Calculated properties

Pb$_2$OICl (space group Cmme) was studied in HSE06, where its calculated least direct gap equals 3.20 eV.

Zr2RuPtSb2 (space group I-42d) was studied in HSE06, where its calculated least direct gap equals 1.86 eV.

As$_2$Te$_2$S (space group C2) was studied in HSE06, where its calculated least direct gap equals 0.54 eV.

CsNaThF$_6$ (space group Amm2) was studied in HSE06, where its calculated least direct gap equals 7.16 eV and its density equals 4.17 g/cm³.

Within PBEsol, Mg$_3$WN$_4$ (space group Pmn2$_1$) is found to have a calculated least direct gap of 3.74 eV.

thallium fluoride (space group P$\bar{4}$3m) was studied in HSE06, where its calculated least direct gap equals 3.22 eV.

Within r2SCAN+U, delafossite cuprous chromite is found to have a calculated least direct gap of 2.24 eV. In experiments on it, the smallest direct gap is 3.24 eV (powder, 295 K, diffuse reflectance).

potassium vanadium trifluoride (space group R$\bar{3}$m) was studied in PBE0, where its calculated least direct gap equals 4.24 eV and its density equals 3.29 g/cm³.

Na$_4$InBr$_5$ (space group I4/m) was studied in HSEsol, where its calculated least direct gap equals 3.12 eV, its density equals 3.59 g/cm³ and its energy above competing phases equals 30 meV/atom.

Within r2SCAN+U, LiFeF$_4$ (space group C2) is found to have a calculated least direct gap of 3.84 eV.

BaSrCo$_2$O$_6$ (space group P$\bar{6}$m2) was studied in r2SCAN+U, where its calculated least direct gap equals 1.45 eV.

K$_2$ZnGeTe$_4$ (space group C2) was studied in HSE06, where its calculated least direct gap equals 2.07 eV.